[Hartree-Fock] AgAlSnSe4 (Imma): calculated VBM–CBM gap = 6.31 eV; vs expt.: AgAlSnSe4 (tetragonal): band gap 1.85 eV
[DFT-r2SCAN] Ti2N (P-3m1), oxygen on the nitrogen site, 1 in 9: average DOS within approximately ±0.4 eV of the Fermi level = 0.728 states/eV per atom
[BEEF-vdW] Ti2GaC MAX phase, iron on the gallium site, 1 in 8 (remark: doubtful): total spin magnetic moment of the cell = 1.459 Bohr magnetons
[r²SCAN+rVV10] CrI3 (P-31m), neutral iodine monovacancy, 24-atom cell, Cr-rich: E_f = 0.86 eV
[DFT-PBEsol] Ta2O5 (Cmmm), ruthenium on the tantalum site, 1 in 8: total spin magnetic moment of the cell = 3 Bohr magnetons
[DFT-HSE06] In2B2As3Sb (Cm), neutral In vacancy (next to 2 As and 2 Sb), 48-atom cell, from the pure elements (remark: doubtful: it includes the strain energy of another functional's geometry): E_f = -0.52 eV
[DFT-PBEsol] cristobalite-like GeSe2 (I-42d), rhodium on the germanium site, 1 in 10 (remark: doubtful: the moment doesn't fit the electron count, so bands are partly filled on this k-mesh): total spin magnetic moment of the cell = 0.710 Bohr magnetons, maximum spin magnetic moment on a single atom = 0.268 Bohr magnetons
[DFT-r2SCAN] A15 Nb3Pt (Pm-3n): volume = 17.3 Å³/atom; vs expt.: volume 17.13 Å³/atom (diffraction)
[r²SCAN+rVV10] TiO2(B), bismuth on the titanium site (5-fold site), 1 in 12: total spin magnetic moment of the cell = 1 Bohr magnetons, maximum spin magnetic moment on a single atom = 0.139 Bohr magnetons
[DFT-r2SCAN] Hf3Zr3NbN8 (R-3m): cell length a = 6.372 Å, c = 15.67 Å
[HISS] CuAuO2 (P63/mmc), (10-10) surface, 10.3 Å film (remark: doubtful: this k-mesh is coarse for a metal): work function Φ = 6.59 eV
[DFT-PBEsol] NaO2Cl (C2/c), (100) surface, 11.6 Å film: specific surface energy = 0.18 J/m^2